Computed values

Zr8Re (R-3) was studied in r2SCAN, where its bulk elastic modulus equals 94 GPa.
NaAuGa2Te4 (I-4) was studied in r2SCAN+rVV10, where its average volume per atom equals 31 Å^3/atom.
A (100)-oriented surface of Ni2AlO4 (Fd-3m) was studied in r2SCAN, where its electron work function equals 5.6 eV.
In the lab, BaCeO3 (Pnma) shows a formation enthalpy of -1690 kJ/mol (298.15 K, solution calorimetry in HCl + KI). BaCeO3 (Pnma) was studied in r2SCAN, where its E_f equals -3.4 eV per atom.
Within PBEsol, Sc6O5 (C2/m) is found to have a bulk elastic modulus of 167 GPa.
Within r2SCAN, Sc2CuN (P4/nmm) (spin-orbit: if heavy) is found to have an electron-phonon resistivity at room temperature along the direction of highest conductivity of 14.67 μΩ-cm, a ratio of the resistivity along the least conductive direction to that along the most conductive of 30.56, a r2SCAN Ziman electron-phonon resistivity at 77 K, SOC-corrected where applicable of 1.85 μΩ-cm, a temperature coefficient of the phonon-limited resistivity at room temperature (r2SCAN, with any spin-orbit correction) of 0.438 % per K, an electron Drude lifetime τD at room temperature from r2SCAN, with spin–orbit correction if any of 19.1 fs and a Drude plasma frequency from r2SCAN, SOC-corrected where applicable of 3.44 eV.
Sr2YBiO6 (P21/c) was studied in r2SCAN, where its average volume per atom equals 15 Å^3/atom.
Rb2Ni3SbO8 (P-1) was studied in r2SCAN+U, where its calculated band gap equals 0.7 eV.
Within HSE06, LiBC (P6_3/mmc) is found to have an average volume per atom of 8 Å^3/atom.
Within r2SCAN, ZnCrTe2 (I-42d) is found to have a density of 5.24 g/cc, an E_hull (compound itself excluded from the hull) of 140 meV atom⁻¹, an atomisation energy per atom of 2.72 eV per atom and a density of states at the Fermi energy of 0.36 per eV per atom.
Within r2SCAN, an upper bound, WSb2O6 (Pmn2_1) is found to have an E_nonpolar − E_polar of 66.7 meV atom⁻¹ and an energy barrier for polarization reversal of 66.7 meV atom⁻¹.
Within r2SCAN+U, Ca2V2O7 (P-1) is found to have a density of 3.01 g/cc.